AM05 run on FeCr2O4 (Fd-3m), +2% biaxial strain in the (001) plane finished: magnetization M = 0.29 Bohr magnetons per atom [measured: unstrained FeCr2O4 (spinel, Fd-3m): saturation moment per atom = 0.12 μB (4 K)]
LAK run on V3WSe2Te6 (P3m1, no. 156) finished: magnetization M = 0.26 Bohr magnetons per atom
DFT-r2SCAN run on Nb2Fe2Zn2O9 (Cc, no. 9) finished: magnetization M = 0.53 Bohr magnetons per atom
WC run on NiAs-type CrTe (P63/mmc), -3% biaxial strain in the (0001) plane finished: magnetization M = 1.63 Bohr magnetons per atom [measured: unstrained CrTe (NiAs type, P63/mmc): saturation moment per atom = 1.15 μB]
DFT (LDA) run on EuZnSiSe4 (Ama2), +1% biaxial strain in the (010) plane, other dimensions held finished: magnetization M = 1.00 Bohr magnetons per atom
DFT-r2SCAN run on FeCuCa2O4 (P4/mmm, no. 123) finished: magnetization M = 0.46 Bohr magnetons per atom
DFT-r2SCAN run on VHfCu2O4 (P4/mmm, no. 123), at 16 gigapascals finished: magnetization M = 0.32 Bohr magnetons per atom
WC run on Al2TiLa3O9 (Cmmm, no. 65), +0.8% (001) biaxial strain finished: magnetization M = 0.06 Bohr magnetons per atom
PBE+U run on TiCoTlF7 (Cmcm, no. 63) finished: magnetization M = 0.30 Bohr magnetons per atom
DFT-PBE run on NiFe (C2/m), -0.8% uniaxial strain along [001] finished: magnetization M = 1.63 Bohr magnetons per atom [measured: unstrained Fe0.5Ni0.5 (alloy, Fm-3m): saturation moment per atom = 1.65 μB (magnetisation)]
DFT (LDA) run on Fe4STe3 (I4mm), at 3 GPa finished: magnetization M = 0.88 Bohr magnetons per atom
DFT-PBE run on Mn3Nb3Li4Te2O16 (Cm, no. 8), uniaxially strained by -1.2% along [010] (remark: not the ground state) finished: magnetization M = 0.52 Bohr magnetons per atom